CaMnCoP2 [I-4m2] by GGA-PBEsol → length of lattice vector a 3.806 Å, c 9.749 Å
rhombohedral Zr4C3N [R-3m], substitutional B on the C site (BC) (site 1 of 2), 16.7% B-doped by GGA-PBE → length of lattice vector a 3.320 Å, c 32.76 Å, ⟨d⟩ from the doped site to its 6 NNs 2.414 Å, per-atom volume change ΔV/V0 1.315 %
orthorhombic vanadium(III) oxide chloride [Pmmn] by PBE+D3(BJ) → length of lattice vector a 3.324 Å, b-axis length 3.751 Å, c 7.759 Å, calculated density 3.515 g/cm³, avg. NN distance rNN 2.081 Å, mean layer spacing 7.759 Å; vs lab value: a = 3.295 Å (powder X-ray Rietveld refinement, on the paper's own axes), density 3.44 g/cm³ (FeOCl type, 293 K, pycnometry)
bct carbon [I4/mmm], substitutional B (BC), substituted fraction x = 1/32 by LDA → length of lattice vector a 4.330 Å, c 2.496 Å, ⟨d⟩ from the doped site to its 4 NNs 1.585 Å, per-atom volume change ΔV/V0 0.852 %
orthorhombic MoTa [Cmmm] by GGA-PBEsol → length of lattice vector a 3.200 Å, b-axis length 4.604 Å, c 4.441 Å, calculated density 14.05 g/cm³, avg. NN distance rNN 2.737 Å, closest atom–atom distance 2.737 Å
orthorhombic NiGe [Pnma] by GGA-PBE → length of lattice vector a 5.376 Å, b-axis length 3.496 Å, c 5.832 Å, calculated density 7.959 g/cm³, avg. NN distance rNN 2.352 Å, closest atom–atom distance 2.352 Å; vs lab value: a = 5.381, b = 3.428, c = 5.811 Å (diffraction, on the paper's own axes)
rutile germanium oxide by GGA-PBE → length of lattice vector a 4.486 Å, c 2.908 Å, calculated density 5.938 g/cm³, avg. NN distance rNN 1.901 Å, average nearest-neighbor distance around Ge (CN = 6) 1.916 Å; vs lab value: a = 4.39, c = 2.86 Å (rutile), density 6.239 g/cm³ (α, tetragonal, 293 K)
orthorhombic LiBC5 [Amm2] by GGA-PBE → length of lattice vector a 3.855 Å, b-axis length 7.639 Å, c 4.425 Å, calculated density 1.983 g/cm³, avg. NN distance rNN 1.587 Å, closest atom–atom distance 1.442 Å
α-LiFeO2-type lithium indium oxide by GGA-PBE → length of lattice vector a 4.375 Å, c 9.517 Å; vs lab value: a = 4.3, c = 9.32 Å (tetragonal α-LiFeO2 structure)
monoclinic Zr4CN3 [C2/m] by GGA-PBEsol → length of lattice vector a 10.76 Å, b-axis length 3.243 Å, c 5.614 Å, calculated density 7.215 g/cm³, avg. NN distance rNN 2.283 Å, β (conventional cell) 99.98 deg
In4N3P [Pmm2], Hg substituting for In (next to 4 N), 25% Hg by r²SCAN → length of lattice vector a 3.585 Å, b-axis length 7.529 Å, c 5.429 Å, ⟨d⟩ from the doped site to its 4 NNs 2.335 Å, per-atom volume change ΔV/V0 3.144 %
Sn3Si3Ge10 [Imm2] by GGA-PBE → length of lattice vector a 8.307 Å, b-axis length 8.312 Å, c 11.76 Å
beta-Sc3LaB4O12 [R32], substitutional Ge on the B site (GeB) (site 1 of 2), 25% Ge-doped by GGA-PBEsol → length of lattice vector a 10.03 Å, c 7.934 Å, ⟨d⟩ from the doped site to its 3 NNs 1.765 Å, per-atom volume change ΔV/V0 4.395 %
orthorhombic ordered Sn0.5Ge0.5O2 [Cmmm] by GGA-PBEsol → length of lattice vector a 6.450 Å, b-axis length 6.562 Å, c 3.060 Å
InGaS3 [Cm] by GGA-PBE → length of lattice vector a 12.96 Å, b-axis length 3.848 Å, c 5.610 Å, β (conventional cell) 115.6 deg
orthorhombic ordered Ge0.25Si0.75O2 [Immm] by GGA-PBEsol → length of lattice vector a 5.465 Å, b-axis length 5.994 Å, c 6.043 Å, calculated density 4.779 g/cm³, avg. NN distance rNN 1.779 Å, closest atom–atom distance 1.763 Å
tetragonal SnSi2Ge3 [I-4m2] by GGA-PBEsol → length of lattice vector a 4.053 Å, c 17.22 Å
Fe7Ru [P-6m2] by r²SCAN (remark: doubtful) → length of lattice vector a 4.957 Å, c 3.900 Å
zinc-blende aluminum arsenide by LDA → length of lattice vector a 5.636 Å, calculated density 3.780 g/cm³, avg. NN distance rNN 2.441 Å, average nearest-neighbor distance around As (CN = 4) 2.441 Å; vs lab value: a = 5.661 Å (zincblende, 298 K), density 3.76 g/cm³ (cubic, 300 K)
trigonal ordered Sc0.5In0.5N [P-3m1], substitutional Ge on the In site (GeIn) (site 2 of 2), substituted fraction x = 1/9 by GGA-PBE → length of lattice vector a 3.252 Å, c 15.87 Å, ⟨d⟩ from the doped site to its 6 NNs 2.131 Å, per-atom volume change ΔV/V0 -1.373 %
MnSb2F12, sheet by r²SCAN → length of lattice vector a 5.108 Å, b-axis length 5.541 Å, geometric thickness (center to center of the outermost atoms) 7.390 Å
monoclinic SnTaS2Se2 [P2/m] by PBE+D3(BJ) → length of lattice vector a 5.787 Å, b-axis length 3.550 Å, c 6.665 Å, calculated density 6.328 g/cm³, avg. NN distance rNN 2.553 Å, β (conventional cell) 90.85 deg
rhombohedral ordered Ge0.1Si0.9 [R3m] by LDA → length of lattice vector a 3.838 Å, c 46.98 Å
cubic ordered Ge0.5Sn2.5N4 [F-43m], substitutional Sb on the Sn site (SbSn) (4-fold site), 5% Sb-doped by r²SCAN → length of lattice vector a 8.937 Å, ⟨d⟩ from the doped site to its 4 NNs 2.024 Å, per-atom volume change ΔV/V0 0.664 %
D019 Mg0.25Cd0.75, substitutional Hg on the Cd site (HgCd), substituted fraction x = 1/18 by GGA-PBE → length of lattice vector a 6.286 Å, c 5.120 Å, ⟨d⟩ from the doped site to its 12 NNs 3.144 Å, per-atom volume change ΔV/V0 0.133 %
orthorhombic PdPBr [P2_12_12_1] by GGA-PBE → length of lattice vector a 5.767 Å, b-axis length 6.722 Å, c 6.750 Å, calculated density 5.516 g/cm³, avg. NN distance rNN 2.327 Å, average nearest-neighbor distance around P (CN = 4) 2.368 Å
HfNb3N4 [Imm2] by GGA-PBE → length of lattice vector a 3.018 Å, b-axis length 11.09 Å, c 5.235 Å, calculated density 9.724 g/cm³, avg. NN distance rNN 2.211 Å, closest atom–atom distance 2.201 Å
orthorhombic Nb3CN2 [Immm] by GGA-PBE → length of lattice vector a 3.131 Å, b-axis length 4.423 Å, c 9.526 Å, calculated density 8.023 g/cm³, avg. NN distance rNN 2.187 Å, closest atom–atom distance 2.159 Å
orthorhombic V2WNbO8 [Cmm2] by GGA-PBEsol → length of lattice vector a 6.622 Å, b-axis length 6.690 Å, c 5.718 Å
tetragonal MoWGe2Si2 [P4mm] by GGA-PBE → length of lattice vector a 3.281 Å, c 8.087 Å, calculated density 9.177 g/cm³, avg. NN distance rNN 2.645 Å, closest atom–atom distance 2.633 Å
cubic VMg7 [Fm-3m], substitutional Na on the Mg site (Na_{Mg}) (next to 12 Mg), 14.3% Na-doped by GGA-PBE (remark: not the ground state) → length of lattice vector a 8.929 Å, ⟨d⟩ from the doped site to its 12 NNs 3.157 Å, per-atom volume change ΔV/V0 3.130 %
rhombohedral Fe3Mn3Si2 [R3m], substitutional Sb on the Si site (SbSi) (next to 6 Fe and 2 Mn), substituted fraction x = 1/8 by GGA-PBE (remark: doubtful) → length of lattice vector a 3.997 Å, c 19.64 Å, ⟨d⟩ from the doped site to its 8 NNs 2.538 Å, per-atom volume change ΔV/V0 2.940 %